{"compound": "Ca3SiO", "space_group": "Pm-3m", "method": "hybrid DFT (HSE06)", "calculated band gap [eV]": 0.46, "lab value": "Ca3SiO (Pnma): band gap 0.87 eV (powder, diffuse reflectance)"}
{"compound": "AlGaSb2O8", "space_group": "P2", "system": "+1% biaxial strain in the (001) plane", "method": "DFT-PBEsol", "calculated band gap [eV]": 1.69}
{"compound": "TaW3", "space_group": "Immm", "system": "+2% biaxial strain in the (001) plane, other dimensions held", "method": "DFT (r2SCAN)", "calculated band gap [eV]": 0.00}
{"compound": "hexagonal perovskite Ba5Nb4O15", "method": "N12-SX", "calculated band gap [eV]": 4.29, "lab value": "band gap 3.85 eV (layered perovskite)"}
{"compound": "Cs3TeO3F3", "space_group": "R3", "method": "HSE12s+SOC", "calculated band gap [eV]": 5.16}
{"compound": "GdSiO", "space_group": "C2/m", "method": "hybrid DFT (HSE06)", "calculated band gap [eV]": 1.10}
{"compound": "PbGe2STe2", "space_group": "Cm", "method": "hybrid DFT (HSE06)", "calculated band gap [eV]": 0.89}
{"compound": "LiTiRhGe", "space_group": "F-43m", "system": "on the lattice of LiHfRhGe", "method": "WC", "calculated band gap [eV]": 1.03}
{"compound": "1T-HfSe2", "space_group": "P-3m1", "system": "+5.4% shear strain between [1-100] and [11-20]", "method": "HSEsol", "calculated band gap [eV]": 0.80, "lab value": "unstrained HfSe2 (P-3m1): band gap 1.1 eV"}
{"compound": "CdScAsS", "space_group": "R3m", "method": "GW (G0W0 from r²SCAN)", "calculated band gap [eV]": 2.18}
{"compound": "Au3Si", "space_group": "I4/mcm", "system": "on the lattice of Ir3Si", "method": "hybrid DFT (HSE06)", "calculated band gap [eV]": 0.00}
{"compound": "MgTa2Se6", "space_group": "Imm2", "method": "r²SCAN-L", "calculated band gap [eV]": 0.00}
{"compound": "Au5Pd", "space_group": "R32", "method": "PBEsol+DMFT", "calculated band gap [eV]": 0.00}
{"compound": "ordered Ge0.5Si1.5C3", "space_group": "Cm", "system": "at 15 GPa", "method": "hybrid DFT (HSE06)", "calculated band gap [eV]": 0.00}
{"compound": "RuCo2NiSi8", "space_group": "P4/mmm", "system": "+1% biaxial strain in the (001) plane", "method": "mBEEF", "calculated band gap [eV]": 0.00}
{"compound": "SrSnO3", "space_group": "Pm-3m", "system": "at 10 GPa", "method": "vdW-DF-cx", "calculated band gap [eV]": 1.49, "lab value": "SrSnO3 (perovskite, Pnma) at ambient pressure: optical gap 4.06 eV"}
{"compound": "K2NaAgF6", "space_group": "Fm-3m", "method": "hybrid DFT (HSE06)", "remark": "doubtful: a missing or small moment may come from starting with too little spin, or none", "calculated band gap [eV]": 0.00}
{"compound": "B3P2N", "space_group": "P3m1", "method": "HSEsol", "calculated band gap [eV]": 1.17}
{"compound": "rhombohedral BiAlO3", "space_group": "R3c", "method": "rSCAN", "calculated band gap [eV]": 3.37}
{"compound": "In3GaTe4I4", "space_group": "P1", "method": "optPBE-vdW", "calculated band gap [eV]": 0.96}
{"compound": "Lu2BiSbO6", "space_group": "R3", "system": "+1% biaxial strain in the (0001) plane", "method": "SCAN0", "calculated band gap [eV]": 5.03}
{"compound": "irarsite (IrAsS)", "space_group": "P2_13", "method": "hybrid DFT (HSE06)", "calculated band gap [eV]": 2.61}
{"compound": "Sr3Sc2Cu2O5S2", "space_group": "I4/mmm", "method": "hybrid DFT (HSE06)", "calculated band gap [eV]": 3.05, "lab value": "optical gap 3.1 eV (at an unstated temperature)"}
{"compound": "Ti2Sn2Te3SSe4", "space_group": "P1", "system": "+1.2% shear strain between [010] and [001]", "method": "optPBE-vdW", "remark": "doubtful: the gap is so narrow that the bands may be crossed or inverted", "calculated band gap [eV]": 0.12}
{"compound": "ordered In0.5Ga1.5CuO3", "space_group": "C2/m", "method": "DFT-PBEsol", "calculated band gap [eV]": 0.00}
{"compound": "ordered Sc0.5Al0.5N", "space_group": "I4_1/amd", "method": "PBE0", "calculated band gap [eV]": 2.80}
{"compound": "V2MoCu", "space_group": "P4/nmm", "method": "DFT-PBEsol", "calculated band gap [eV]": 0.00}
{"compound": "HgSnS2", "space_group": "P4/mmm", "method": "HISS+SOC", "calculated band gap [eV]": 0.00}
{"compound": "Zr2InN", "space_group": "R-3m", "system": "on the lattice of Ti2InN", "method": "HSE03", "calculated band gap [eV]": 0.00}
{"compound": "infinite-layer SrCuO2", "space_group": "P4/mmm", "system": "+2.25% shear strain between [110] and [001]", "method": "PBEsol+DMFT", "calculated band gap [eV]": 0.00, "lab value": "SrCuO2 (Cmcm): optical gap 1.42 eV (roughly, for light polarised along the Cu–O chains, at 300 K, by optical absorption and photoreflectance, on a single crystal)"}
{"compound": "GaAl6P4As3", "space_group": "R3m", "method": "DFT (r2SCAN)", "calculated band gap [eV]": 1.72}
{"compound": "MgCN2", "space_group": "C2/m", "method": "revPBE0", "calculated band gap [eV]": 5.86}